{"formula": "In3As2Sb", "sg": "P3m1", "case": "(11-20) surface, 6.6 Å film", "xc": "DFT (PBEsol)", "ionization energy [eV]": 4.82}
{"formula": "VCrO4-III", "xc": "DFT (PBE)", "maximum spin magnetic moment on a single atom [Bohr magnetons]": 2.301, "experimental value": "ordered moment = 2.1 μB (powder, for Cr, 4.2 K, low-resolution neutron diffraction)"}
{"formula": "Ge", "sg": "Ia-3", "case": "(1 1 0)-oriented surface, H-terminated 7.4 Å slab", "xc": "DFT (r2SCAN)", "γ (relative to bulk and molecular H2) [J m⁻²]": 0.324}
{"formula": "MoP", "sg": "P-6m2", "case": "(11-20) surface, 8.0 Å film", "xc": "DFT (PBE)", "DOS within ~0.2 eV of E_F [states/eV per atom]": 0.923}
{"formula": "YLaP2O8", "sg": "I-4m2", "xc": "DFT (PBEsol)", "mean electronic dielectric constant ε_∞": 3.387, "long-wavelength refractive index n_∞ averaged over polarisation directions": 1.840, "double refraction (n_e − n_o)": 0.114}
{"formula": "Ga3As2Sb", "sg": "P3m1", "xc": "DFT (PBE)", "a [Å]": 4.188, "unit-cell parameter c [Å]": 10.26, "volumetric mass density [g cm⁻³]": 5.125, "mean nearest-neighbour distance [Å]": 2.526, "closest atom–atom distance [Å]": 2.494}
{"formula": "alpha-SnO", "sg": "P4/nmm", "case": "atomically thin sheet, 3-layer", "xc": "DFT (LDA)", "ionization energy [eV]": 4.56, "experimental value": "SnO (P4/nmm): ionisation energy = 4.65 eV (film, p-type, measured in air, photoelectron spectroscopy in air)"}
{"formula": "GeSi5", "sg": "I-4m2", "case": "(1 0 0)-oriented surface, H-terminated 7.7 Å slab", "xc": "WC", "ionization energy [eV]": 4.67}